Crystal	Functional	Result	measured
2H-LiNbS2	GGA-PBEsol	unit cell dimension a 3.330 Å; lattice parameter c 12.85 Å; density 4.412 g/cm3; average nearest-neighbor distance 2.491 Å; minimum distance from Nb to its nearest neighbors 2.477 Å; longest Nb bond length in the first coordination shell 2.477 Å	a = 3.331, c = 12.9 Å
rock-salt sodium iodide	HSE06@PBE	calculated E_gap 4.63 eV	band gap = 6.0 eV